First-principles data

We ran AM05 on a neutral missing Ru atom in CsCl-type AlRu (32 atoms per supercell) and found that its near-Fermi-level density of states (DOS, window half-width ≈ 0.4 eV) is 0.716 states/eV per atom.

We ran rev-vdW-DF2 on a (001)-oriented film of SnSe (thickness ≈ 12 Å) and found that its ionization potential is 4.40 eV.

When Sb substituting for Se (site 6 of 7) in a sheet of Pt4Se7Te (14.3% Sb) is calculated with r²SCAN (remark: doubtful), the work function φ is 5.43 eV.

When BaSrF2I2 in P21/m is calculated with LDA (remark: doubtful: it includes the strain energy of another functional's geometry), the heat of formation is -3.08 eV per atom.

We ran PBEsol on Nb3Ti2HfCN5 in Cm and found that its near-Fermi-level density of states (DOS, window half-width ≈ 0.4 eV) is 0.402 states/eV per atom.

We ran MACE-MPA-0 (machine-learned potential) on ordered Hf0.5Ti0.5Si2 in Amm2 and found that its bulk elastic modulus is 150 GPa.

We ran HSE06@PBE on GeSi5(100) in I-4m2 (H-terminated 7.8 Å slab) and found that its electron affinity χ is 3.18 eV.

We ran r²SCAN on a neutral Ta-on-W antisite in TaNb2W4Al in P4/mmm (32-atom cell) and found that its near-Fermi-level density of states (DOS, window half-width ≈ 0.4 eV) is 0.787 states/eV per atom.

When ZnPt in C2/m is calculated with LDA, the near-Fermi-level density of states (DOS, window half-width ≈ 0.4 eV) is 0.224 states/eV per atom, the direction-averaged Drude plasma frequency is 7.360 eV and the ρ × λ (directional average) is 10.83 10⁻¹⁶ Ω m².

When antiferrodistortive TiSrO3(100) (t_film = 11.0 Å) is calculated with PBE, the calculated E_g is 2.56 eV. Experiment gives TiSrO3 (perovskite, I4/mcm) a band gap of 3.25 eV (single crystal, 8 K, time-gated photoluminescence).

We ran RPBE on La3TiAl2O9 in P-3m1 and found that its total magnetic moment per atom is 0.06 μB/atom.

When the (100) surface of Ti2SiGe in C2/m (8.7 Å film) is calculated with SCAN, the work function φ is 3.75 eV.